Calculated properties

Compound & Symmetry & Case & Method & Remark & Result & experiment \\
\hline
Sr3Si4P6 & P21/m & - & r2SCAN & - & volume 22.6 Å³/atom & - \\
sodium hydride & Fm$\bar{3}$m, No. 225 & - & HSE06 & - & calculated energy band gap 4.85 eV & - \\
Rb$_2$K$_2$OI$_2$ & I4/mmm, No. 139 & - & r²SCAN+rVV10 & - & bulk modulus B$_0$ 17 GPa & - \\
Cu$_9$S$_5$ & R$\bar{3}$m, No. 166 & (01$\bar{1}$2) surface & r2SCAN & perhaps lowered by a distortion & surface energy 0.14 J/m^2 & - \\
CaAs$_2$O$_6$ & P$\bar{3}$1m, No. 162 & - & r2SCAN & - & calculated energy band gap 4.49 eV & - \\
Ca2PtSi2 & Immm & (001) surface & r2SCAN & - & surface energy 0.93 J/m^2 & - \\
Ga4VO8 & C2/m & u: 3.7, j: 0.46, bands: r2scan, kelvin: 600 & r²SCAN+DMFT on the frontier bands at 600 K with U = 3.7 eV and J = 0.46 eV, paramagnetic & - & paramagnetic gap from DMFT on the frontier bands 2.2 eV; paramagnetic-state persistent on-site moment (one Cartesian component) from dynamical mean-field theory on the frontier bands 1 μ_B & - \\
α-Bi2O3 & P21/c & - & HSE06 & - & calculated direct band gap 3.59 eV & Bi2O3 (β, tetragonal, P-421c): band gap 2.58 eV \\
cubic perovskite SrNbO$_3$ & Pm$\bar{3}$m, No. 221 & - & r2SCAN & - & volume 13.2 Å³/atom & SrNbO3 (Pnma): volume 13.07 Å³/atom (diffraction) \\
calcite-type GaBO3 & R-3c & - & r2SCAN & - & direction-averaged CLTE at 300 K (full QHA with r2SCAN) 6.2 ×10⁻⁶ K⁻¹; proportion of the positive part of the thermal expansion coefficient α at 300 K cancelled by phonons with Grüneisen parameter γ < 0, from the r2SCAN functional 0.00 % & - \\
SrAuP & P63/mmc & - & r²SCAN+rVV10 & - & bulk modulus B$_0$ 74 GPa & - \\
byströmite (magnesium antimonate) & - & - & the RPA on formation and cohesion (on r²SCAN's orbitals) & - & RPA energy of formation ΔE$_f$ -1.98 eV per atom; RPA cohesive energy 4.37 eV per atom & formation enthalpy -1743 kJ/mol, or -2.007 eV/atom (bystromite (tetragonal), powder, 298.15 K, high-temperature oxide melt solution calorimetry) \\